crystal	space group	system	method	remark	result	lab value
H2MnO2	-	Vac_Mn⁰ center in a sheet, 35-atom simulation cell	HSE06 hybrid DFT	not the ground state	calculated largest gap near E_F 2.156 eV; calculated gap between the highest occupied and lowest unoccupied levels 2.156 eV; net spin magnetisation per cell 28 μB; highest spin magnetic moment among all atomic sites 4.596 μB	-
MgInAlO4 (magnesium indium aluminum oxide)	R3m	Mg_Al⁰ center, 28-atom simulation cell	PBE+D3	-	net spin magnetisation per cell 1 μB; highest spin magnetic moment among all atomic sites 0.151 μB	-
ordered Mg0.5Hg0.5S	R3m	(11-20) surface, 8.1 Å slab	DFT-LDA	-	IP 6.25 eV	-
Ga3N2P	P3m1	Si_Ga center (site 3 of 6), on 1 of 18 sublattice sites	r2SCAN meta-GGA	-	substitution energy E_sub 0.01 eV	-
cubic CdTe	-	(110) surface, 9.4 Å slab	DFT (PBE)	-	electron affinity χ 3.92 eV	CdTe (F-43m): electron affinity = 4.5 eV (300 K)
ordered Sr0.25Ca0.75Si2	C222	-	PET-OMAD-S (machine-learned potential)	-	cell volume per atom 20.5 Å^3/atom	-
YTaO4 (yttrium tantalum oxide)	P2_1	-	DFT (PBEsol)	-	lattice parameter a 5.134 Å; b 5.176 Å; lattice parameter c 5.337 Å; crystal density 7.889 g/cm^3; mean nearest-neighbor separation 2.033 Å; ∠(a, c) of the conventional cell 97.64 deg	YTaO4 (phase not stated): density = 7.5 g/cm³ (Nb-activated phosphor)
WCrN2 (tungsten chromium nitride)	P3m1	-	DFT (PBE)	doubtful	lattice parameter a 2.800 Å; lattice parameter c 10.95 Å; crystal density 11.78 g/cm^3; mean nearest-neighbor separation 2.092 Å; mean interatomic distance between nitrogen and its 6 nearest neighbouring atoms 2.120 Å	-
ordered In0.5Ga0.5Se	P4/mmm	-	DFT (PBEsol)	-	density of electronic states g(E) within roughly 0.2 eV on either side of the Fermi level 0.390 states/eV per atom; average Fermi velocity 8.394 10⁵ m/s	-
SrCd2Sb2 (strontium cadmium antimonide)	P-3m1	(11-20) surface, 4.8 Å slab	DFT (PBEsol)	doubtful: it includes the strain energy of another functional's geometry	surface energy γ 0.53 J/m2	-
Ga3PSb2	I-4m2	(100) surface, 4.2 Å film	HSE06 hybrid DFT	-	electron affinity χ 3.83 eV	-
intermetallic Sc2In	-	(10-10) surface slab, about 9 Å thick, with hafnium in place of the outermost scandium	HSE06 hybrid DFT	-	calculated bandgap energy 0.00 eV	-
SrCaTiRuO6	Pmmm	-	DFT (PBE)	-	density of electronic states g(E) within roughly 0.4 eV on either side of the Fermi level 0.363 states/eV per atom; spin polarisation in the vicinity of the Fermi level -2.33 %; highest spin magnetic moment among all atomic sites 0.119 μB	-
ordered Si0.5Ge0.5	P1	-	HSE06 hybrid DFT	doubtful: the gap is so narrow that the bands may be crossed or inverted	calculated bandgap energy 0.13 eV	Si0.5Ge0.5 (alloy, amorphous): optical gap = 1.45 eV (film, hydrogenated a-Si,Ge:H, about 50 at.% Ge, glow discharge, Tauc plot)
orthorhombic perovskite ScAlO3	-	-	rigid-ion Morse (force field)	-	cell volume per atom 9.5 Å^3/atom	volume = 9.30 Å³/atom (diffraction)
rock-salt LiCl	Fm-3m	(001) surface, 5.1 Å film	DFT-LDA	-	electron affinity χ 1.46 eV	-
intermetallic Lu2IrAgBi2	R3m	-	DFT (PBEsol)	-	lattice parameter a 4.683 Å; lattice parameter c 22.87 Å	-
TlGaPAs	P3m1	(11-20) surface, 6.1 Å slab	DFT (PBEsol)	-	surface energy γ 0.42 J/m2	-
scheelite-type SrMoO4	I41/a	(001) surface, 6.1 Å film	r2SCAN meta-GGA	-	electron affinity χ 3.03 eV	-
La2Pt2O7 (lanthanum platinum oxide)	Fd-3m	Sc_La center, on 1 of 8 sublattice sites	DFT (PBEsol)	-	calculated largest gap near E_F 0.906 eV; calculated gap between the highest occupied and lowest unoccupied levels 0.906 eV	-
intermetallic Th3Co3Sn2Pb	Amm2	-	r2SCAN meta-GGA	-	formation energy per atom -0.38 eV/atom	-
ordered Sn0.5Ge0.5	P-6m2	(0001) surface, H-passivated thin film, t = 21.6 Å	DFT (PBE)	-	vacuum work function 4.56 eV	-
alpha-cristobalite GeO2	P4_12_12	-	PBE+D3(BJ)	-	cell volume per atom 14.1 Å^3/atom	GeO2 (P42/mnm): volume = 9.26 Å³/atom (diffraction)
PbSnSeTe	R3m	(11-20) surface, 4.5 Å slab	PBE0@PBE	-	calculated bandgap energy 2.36 eV	-
BaMn2Sb2	I4/mmm	K substituting for Ba, 1 in 5	DFT (PBE)	doubtful: it includes the strain energy of another functional's geometry	substitution energy E_sub 1.49 eV	-
orthorhombic NiGe	Pnma	(010) surface, 5.2 Å slab	vdW-DF-cx	-	density of electronic states g(E) within roughly 0.2 eV on either side of the Fermi level 0.528 states/eV per atom	-
NbW2MoS8	P3m1	neutral S vacancy (site 3 of 8), 36-atom cell	PBE+D3(BJ)	-	mean outward NN displacement Δr around the defect 0.062 Å; maximum displacement of a host atom from its unrelaxed position 0.077 Å	-
Ag2S	Cmcm	-	r2SCAN+D3(BJ)-ATM	doubtful: it includes the strain energy of another functional's geometry	formation energy per atom -0.12 eV/atom	Ag2S (P21/c): formation enthalpy = -32.6 kJ/mol
SnSi3	C2/m	-	DFT-LDA	-	isotropic shear modulus μ (Hill approximation) 52.98 GPa; VRH-averaged elastic modulus E 130.3 GPa; Poisson's ratio (Hill) 0.230; empirically estimated Vickers hardness 7.999 GPa; v_L (polycrystal) 6.332 km s⁻¹; v_t (polycrystal) 3.750 km s⁻¹	-
CaCu5-type LaCu5	P6/mmm	neutral Cu interstitial, 36-atom cell, La-rich	PET-OMAD-S (machine-learned potential)	-	formation energy E_f 0.71 eV	-
ordered W0.5Mo0.5SSe	Cm	-	PBE+D3(BJ)	-	cell volume per atom 18.6 Å^3/atom	-
Ti2NbVO8	P1	neutral O vacancy (next to 2 Nb and 1 Ti), 36-atom cell, from the pure elements	r2SCAN meta-GGA	doubtful: it includes the strain energy of another functional's geometry	formation energy E_f 5.24 eV	-